First-principles data

formula; symmetry; case; functional; remark; result; experiment
Sr2MnWO6; P21/c, #14; biaxial ε∥ = +1.6%, (100) plane; HSE06; not the ground state; "unit cell dimension a 5.646 Å; lattice constant b 5.783 Å; length of lattice vector c 9.959 Å; calculated density 6.431 g/cm³; ⟨dNN⟩ 2.066 Å; shortest bond length from W to its first coordination sphere 1.918 Å"; "Sr2MnWO6 (P21/c): a = 5.676 Å (powder, 295 K, X-ray diffraction, on the paper's own axes); unstrained Sr2MnWO6 (cubic, (NH4)3FeF6 type, Fm-3m): density 6.59 g/cm³ (calculated from lattice constant)"
Li2MgNi3H9; P-3m1, #164; biaxial ε∥ = +3%, (0001) plane; r²SCAN; -; "unit cell dimension a 4.731 Å; length of lattice vector c 5.487 Å; calculated density 3.486 g/cm³; ⟨dNN⟩ 1.762 Å; shortest bond length from Li to its first coordination sphere 2.230 Å; maximum distance from Li to its first-shell neighbors 2.367 Å"; -
InGaAl3P5; R3m, #160; biaxial ε∥ = +3.6%, (0001) plane; r²SCAN; -; "unit cell dimension a 4.065 Å; length of lattice vector c 47.41 Å; calculated density 3.087 g/cm³; ⟨dNN⟩ 2.392 Å; shortest bond length from P to its first coordination sphere 2.353 Å; maximum distance from P to its first-shell neighbors 2.554 Å"; -
ZrTiTe4; Cmc21, #36; pressure: 1.5 GPa; r2SCAN+rVV10; -; "unit cell dimension a 3.747 Å; lattice constant b 14.84 Å; length of lattice vector c 12.15 Å; calculated density 6.385 g/cm³; ⟨dNN⟩ 2.719 Å; mean bond length between the Ti site and its 4 nearest neighbours 2.693 Å"; -
CuBi; Pmma, #51; biaxial ε∥ = -1%, (001) plane; r2SCAN+D3(BJ); -; "unit cell dimension a 5.062 Å; lattice constant b 4.165 Å; length of lattice vector c 8.023 Å; calculated density 10.70 g/cm³; ⟨dNN⟩ 2.633 Å; shortest bond length from Cu to its first coordination sphere 2.516 Å"; CuBi (orthorhombic, Co2InTb type, Pmma): a = 5.189, b = 4.231, c = 7.867 Å (100 K, Pmma setting, synchrotron powder XRD, on the paper's own axes)
Nb15V; Cmmm, #65; -; r²SCAN; -; "unit cell dimension a 6.581 Å; lattice constant b 9.263 Å; length of lattice vector c 9.291 Å; calculated density 8.470 g/cm³; ⟨dNN⟩ 2.816 Å; shortest bond length from V to its first coordination sphere 2.791 Å"; -
In4Ga2N3As3; P3m1, #156; biaxial ε∥ = +2.25%, (0001) plane; r²SCAN; -; "unit cell dimension a 3.879 Å; length of lattice vector c 18.90 Å; calculated density 5.837 g/cm³; ⟨dNN⟩ 2.274 Å; shortest bond length from As to its first coordination sphere 2.403 Å; maximum distance from As to its first-shell neighbors 2.669 Å"; -
Ti2Rh; I4/mmm, #139; +1.5% [001] uniaxial strain; r²SCAN; -; "unit cell dimension a 3.036 Å; length of lattice vector c 9.957 Å; calculated density 7.187 g/cm³; ⟨dNN⟩ 2.681 Å; shortest bond length from Rh to its first coordination sphere 2.681 Å; maximum distance from Rh to its first-shell neighbors 2.681 Å"; "unstrained Ti2Rh (MoSi2 type, I4/mmm): a = 3.06, c = 9.81 Å (alloy with 30 at.% Rh); unstrained Ti2Rh (phase not stated): density 6.76 g/cm³"
Hf4NbS8Te2; P3m1, #156; +2% [11-20] uniaxial strain; r2SCAN+rVV10; -; "unit cell dimension a 3.645 Å; length of lattice vector c 30.42 Å; calculated density 6.183 g/cm³; ⟨dNN⟩ 2.569 Å; shortest bond length from Te to its first coordination sphere 2.819 Å; maximum distance from Te to its first-shell neighbors 2.874 Å"; -
Sn2Si4C3Ge3; Pmm2, #25; biaxial ε∥ = +1%, (010) plane; r²SCAN; -; "unit cell dimension a 3.688 Å; lattice constant b 11.01 Å; length of lattice vector c 5.168 Å; calculated density 4.776 g/cm³; ⟨dNN⟩ 2.124 Å; shortest bond length from Sn to its first coordination sphere 2.249 Å"; -
Cd3Zn4S3Te4; R3m; -; r²SCAN; -; "unit cell dimension a 4.236 Å; length of lattice vector c 73.46 Å; calculated density 5.260 g/cm³; ⟨dNN⟩ 2.531 Å"; -
C14H24Si2; C2/m, #12; pressure: 2 GPa; HSE06+D3; -; "unit cell dimension a 13.31 Å; lattice constant b 10.09 Å; length of lattice vector c 5.341 Å; calculated density 1.206 g/cm³; ⟨dNN⟩ 1.130 Å; shortest bond length from C to its first coordination sphere 1.080 Å"; C14H24Si2 (C2/m): a = 14.083, b = 10.649, c = 5.723 Å (single crystal, 173 K, single-crystal X-ray diffraction, on the paper's own axes)
Sc8Au6InSn; C2/m; -; r²SCAN; -; "unit cell dimension a 16.07 Å; lattice constant b 4.834 Å; length of lattice vector c 8.488 Å; calculated density 9.098 g/cm³; ⟨dNN⟩ 2.862 Å; β angle of the conventional unit cell 100.8 deg"; -
WTi2Mo2C5; R3m, #160; biaxial ε∥ = -2.4%, (0001) plane; r²SCAN; -; "unit cell dimension a 2.992 Å; length of lattice vector c 38.71 Å; calculated density 8.825 g/cm³; ⟨dNN⟩ 2.149 Å; shortest bond length from W to its first coordination sphere 2.144 Å; maximum distance from W to its first-shell neighbors 2.167 Å"; -
CeCo3B2; P6/mmm, #191; biaxial ε∥ = +3%, (0001) plane; r²SCAN; -; "unit cell dimension a 5.171 Å; length of lattice vector c 2.878 Å; calculated density 8.434 g/cm³; ⟨dNN⟩ 2.208 Å; shortest bond length from B to its first coordination sphere 2.073 Å; maximum distance from B to its first-shell neighbors 2.073 Å"; unstrained CeCo3B2 (P6/mmm): a = 5.057 Å (298 K)
Ce2CuO4; I4/mmm, #139; -; GGA-PBEsol; -; "unit cell dimension a 3.919 Å; length of lattice vector c 11.77 Å; calculated density 7.495 g/cm³; ⟨dNN⟩ 2.170 Å"; -